Calculated properties

Compound  Symmetry  Case  observed  Theory  Computed energy band gap [eV]
In2GaAl3P2N4  P1  +3.6% biaxial strain in the (001) plane  -  GLLB-SC  1.9
Mn4FeNiB4  C2/m  on the lattice of W4FeNiB4  -  PBEsol  0.0
PbAl2HfO6  Imm2  -3% biaxial strain in the (010) plane, other dimensions held  -  HSE06@PBE  4.3
ordered HfS1.5Se0.5  P3m1  at 2 GPa  -  HSEsol  1.0
Cu2InAlO4  C2/m  +1% biaxial strain in the (001) plane  -  HSE06  2.3
MoSi3C4  P3m1  +6.75% shear strain between [11-20] and [1-100]  -  r²SCAN  0.0
SnSSe  -  atomically thin sheet, on the lattice of MoSSe  -  LDA  0.0
ordered Ge0.25Si0.75C  R3m  -  -  PBEsol  0.0
In2O3  Pbcn  -  In2O3 (Ia-3): band gap 2.62 eV (single crystal, indirect forbidden, optical absorption)  PBE  0.8
GaAl3As4  Amm2  -2.4% biaxial strain in the (100) plane  unstrained Ga0.25Al0.75As (alloy, F-43m): band gap 2.0 eV (300 K, indirect, Schottky barrier photoresponse)  HSE06@PBE  1.7
ordered In0.875Al0.125P  P-42m  -  -  PBE+D3(BJ)  1.0
Pd4Ni4Ge3Si5  Pm  -  -  PBE  0.0
BaSrHf2O6  Fm-3m  on the lattice of BaSrTi2O6  -  HSE03  5.2
Al2CS  R3m  +0.5% uniaxial strain along [1-100]  -  HSE06@PBE  1.8
SbTaAs2F2  P-6m2  -  -  rev-vdW-DF2  0.0
TiRu3Al6  Amm2  +2% biaxial strain in the (010) plane  -  PBEsol  0.0
PbCd4S5  I4/mmm  -  -  PBEsol  0.0
NbO2  I41/amd  -1.5% biaxial strain in the (001) plane  unstrained NbO2 (I41/a): band gap 0.88 eV  r²SCAN  0.0
In2Ga3AlP6  Cm  -  -  HSE06@PBE  1.8
GeZnO2  P4mm  -  -  PBE0@PBE  2.9
In2Cu  P4/mmm  at 20 GPa  -  PBE+D3(BJ)  0.0
polar orthorhombic ZrO2  -  -  ZrO2 (P21/c): band gap 5.5 eV  r²SCAN  4.4
cubic perovskite BaMoO3  -  -  -  r²SCAN+rVV10  0.0
AlTaO4  C2/m  -  -  PBE0@PBE  6.7